Computed values

With GGA-PBEsol, we obtain for CuFe3Ni3 [R3m] a mean atomic volume of 11 Å3/atom. With MS1, we obtain for ordered Ta0.5Nb0.5Rh3 [P4/mmm] a calculated Eg of 0.0 eV. With GGA-PBEsol, we obtain for Co2Rh3Ru3 [Pmm2] a mean density of states in a window of roughly ±0.2 eV centred on EF of 1.242 states/eV per atom, a degree of spin polarisation around EF of 3.47 % and a max. atomic spin moment ms of 1.235 μ_B. Calculations on SeSn2Te2 [Cmc2_1] (-2.25% uniaxial strain along [100]) with WC yield a mean density of states in a window of roughly ±0.2 eV centred on EF of 0.474 states/eV per atom. Calculations on Ni2SiO4 [Fd-3m] (at 20 GPa) with r²SCAN yield a hole eff. mass (directional harmonic avg.) of 1.349 m_0 and a max. atomic spin moment ms of 1.647 μ_B. When Ni2SiO4 (Pnma) at ambient pressure is measured, the ordered moment is 2.03 μB (for Ni, 2 K, neutron powder diffraction). Calculations on CoNi5Pd3Pt [Pmm2] with HSE (remark: doubtful: the cell isn't fully relaxed) yield a calculated Eg of 0.0 eV. With SevenNet-l3i5 (machine-learned potential), we obtain for CaO8Sc4Sr [Amm2] a shear modulus (VRH average) of 73.45 GPa, an E_VRH of 187.3 GPa, a ν (Hill average) of 0.275, a longitudinal wave velocity of the polycrystalline aggregate of 7.568 km/s, a S-wave velocity of the polycrystalline material of 4.216 km/s and a Debye temperature ΘD from the average sound velocity of 602.2 K. Calculations on Br2LiO4Sb3 [Amm2] (-1% biaxial strain in the (100) plane) with MACE-MPA-0 (machine-learned potential) yield a strain energy of 1.255 meV atom⁻¹ and an avg. in-plane stress (+ = tension) of -1.126 GPa. Calculations on Au2Cd2ScY [P4/mmm] (+1.5% biaxial strain in the (110) plane) with GGA-PBEsol yield a calculated Eg of 0.0 eV. With mBEEF, we obtain for O4PtSn [Cmmm] (+1.5% biaxial strain in the (100) plane, other dimensions held) a strain energy of 8.233 meV atom⁻¹ and an avg. in-plane stress (+ = tension) of 8.787 GPa. With LDA, we obtain for C5H5N3O [P-1] (at 4 GPa) a calculated Eg of 1.7 eV. With HSE, we obtain for CoO6Sr3Zn [R-3c] (spins ferromagnetic) a max. atomic spin moment ms of 1.050 μ_B. With OFR2, we obtain for Mo5Ta2 [C2/m] a mean density of states in a window of roughly ±0.2 eV centred on EF of 0.503 states/eV per atom. With TM, we obtain for Bi2Ga2Te5 [P-3m1] a mean density of states in a window of roughly ±0.2 eV centred on EF of 0.366 states/eV per atom. Calculations on Hf3Zr3GeSi2 [P-62m] (+0.5% biaxial strain in the (11-20) plane) with GGA-PBEsol yield a strain energy of 0.791 meV atom⁻¹ and an avg. in-plane stress (+ = tension) of 1.190 GPa. With GGA-PBEsol, we obtain for In3Al2As2Sb3 [Cm] (-2% biaxial strain in the (001) plane) a strain energy of 6.577 meV atom⁻¹ and an avg. in-plane stress (+ = tension) of -1.800 GPa.